As measured, BaNb2O6 (P21/c) has a volume of 13.86 Å³/atom (diffraction).
Task: estimate the r2SCAN result for orthorhombic BaNb₂O₆ (barium metaniobate) (space group Pbam).
Answer: volume per atom 13.9 Å³ per atom

Task: estimate the PBEsol result for monoclinic ZrCu₂Te₃ (space group C2/m).
Answer: volume per atom 24.0 Å³ per atom

Task: estimate the r2SCAN result for orthorhombic NiMn₂ (space group Pnma).
Answer: volume per atom 12.9 Å³ per atom

Q: What does r2SCAN+rVV10 give for monoclinic Sn₄Bi₂Se₇ (space group C2/m)?
A: The volume per atom is 28.4 Å³ per atom.

Q: What does vdW-DF-cx give for monoclinic CuGe₂As₃ (space group Cc)?
A: The volume per atom is 22.0 Å³ per atom.

Q: What does r2SCAN give for tetragonal PdFe₅ (space group P4/mmm)?
A: The volume per atom is 12.4 Å³ per atom.

Task: estimate the r2SCANh result for monoclinic CdCu₂GeTe₃S (space group Cm).
Answer: volume per atom 26.1 Å³ per atom

Q: What does r2SCAN give for monoclinic Ga₄In₂O₉ (space group C2/m)?
A: The volume per atom is 11.7 Å³ per atom.